Simulation summary

BEEF-vdW gives a neutral Sc vacancy defect (Vac_Sc) (next to 4 Pt and 12 Zn) in monoclinic Pt2 Sc3 Zn9 [C2/m] (28-atom supercell, referenced to the pure elements) (remark: doubtful: it includes the strain energy of another functional's geometry) an energy of formation of 2.08 eV.
HSE06 gives the (100) surface of PbSn4S5 [I4] (9.1 Å film) a surface formation energy of 0.07 J/m².
SevenNet-l3i5 (machine-learned potential) gives orthorhombic Ag1 Au1 Sn2 [Pnnm] an enthalpy of mixing ΔH_mix from the P63/mmc end members AuSn and AgSn of -10.12 meV/atom.
PBEsol predicts that Cu8AgPd5In6Sn4 [Pm] has a DOS within ~0.4 eV of EF of 0.376 states/eV per atom.
r2SCAN predicts that tetragonal Ag2 Ba1 Ge2 [I4/mmm] has a length of lattice vector a of 4.630 Å, a c lattice constant of 10.72 Å, a density ρ of 7.199 g/cm^3, an average nearest-neighbor distance of 2.792 Å and a shortest interatomic distance of 2.508 Å. As measured, it has a = 4.58, c = 10.69 Å (diffraction).
LDA gives a (001) slab of cubic Te [Pm-3m] (16.2 Å thick film) a surface formation energy of 0.29 J/m².
LDA gives a neutral O vacancy defect (Vac_O) in trigonal At1 Co1 O6 Pb1 [P312] (27-atom supercell, referenced to the pure elements) (remark: doubtful: it includes the strain energy of another functional's geometry) an energy of formation of 0.58 eV.
MS0 predicts that W-site Sb (Sb_W) (site 2 of 2) in trigonal ordered NbWS3.5Te0.5 [P3m1] (site fraction 1/6) (remark: doubtful: it includes the strain energy of another functional's geometry) has a substitutional energy of 4.01 eV.
optB88-vdW gives A15 Nb3Ge [Pm-3n] a DOS within ~0.4 eV of EF of 1.112 states/eV per atom.
HSE06+D3 predicts that monoclinic S4 Se2 Ti1 Zr2 [Cm] has a volume of 22.9 Å³ per atom.
PBEsol+U predicts that Gd substituting for Nb in NbO [Pm-3m] (1 in 12) has a DOS within ~0.4 eV of EF of 0.355 states/eV per atom, a near-EF spin polarization of -0.38 %, a total spin magnetic moment of the cell of 7.091 μB and a largest on-site spin moment of 6.888 μB.
PET-OMat-S (machine-learned potential) gives Ge-site Be (Be_Ge) (site 1 of 2) in trigonal Ge1 Pt2 [P31m] (site fraction 1/9) a substitutional energy of -0.58 eV.
LDA predicts that a (101) slab of tetragonal Al2 Co3 Mo1 [P4/mmm] (10.5 Å thick film) has a DOS within ~0.2 eV of EF of 0.796 states/eV per atom.
vdW-DF-C09 predicts that Cd substituting for Ga (site 3 of 4) in Ga8PAs7 [P2] (1 in 16) (remark: doubtful: it includes the strain energy of another functional's geometry) has a substitutional energy of 1.12 eV.
r2SCAN+SOC gives a neutral Ga vacancy defect (Vac_Ga) (next to 2 Ga and 8 Nb) in triclinic Ga3 Nb10 Sn3 [P1] (32-atom simulation cell) a DOS within ~0.4 eV of EF of 0.628 states/eV per atom.
r2SCAN+D3(BJ) gives rhombohedral B1 Se2 Ta2 [R-3m] a length of lattice vector a of 3.368 Å, a c lattice constant of 26.97 Å, a density ρ of 9.975 g/cm^3, an average nearest-neighbor distance of 2.417 Å and an average interlayer spacing of 8.991 Å.
PET-OMat-S (machine-learned potential) gives a neutral Ir vacancy in IrNiSe4 [C2/m] (36-atom cell, from the pure elements) (remark: doubtful: it includes the strain energy of another functional's geometry) an energy of formation of 1.38 eV.
HSE06 gives a (110) slab of monoclinic ordered Zr0.5Ti1.5VC3 [C2/m] (8.7 Å thick film) (remark: doubtful: it includes the strain energy of another functional's geometry) a surface formation energy of 2.52 J/m².
HISS predicts that a (110) slab of tetragonal Hg1 Ti1 [P4/mmm] (12.7 Å thick film) has a calculated energy gap of 0.00 eV.
PBEsol gives a (010) slab of orthorhombic Al3 Co1 Ir1 Ni1 [Amm2] (4.1 Å thick film) a DOS within ~0.2 eV of EF of 0.752 states/eV per atom and a largest on-site spin moment of 0.000 μB.
vdW-DF-cx gives a two-dimensional crystal of monoclinic S1 Se1 Si1 [P21/c] (layer count 2) a valence band maximum below the vacuum level of 6.26 eV.
EAM (force field) gives triclinic Al3 Cu2 Ni3 [P-1] a minimum optical phonon frequency ω_min at the Γ point (imaginary modes negative) of 69.92 cm-1.
MACE-MPA-0 (machine-learned potential) gives tetragonal Ba2 Ca1 Mg3 [P4/mmm] a B0 of 18 GPa.
HSE06 gives the (001) surface of Ba2Se3 [P-1] (13.0 Å film) a calculated lowest direct band-gap energy E_dir of 2.818 eV.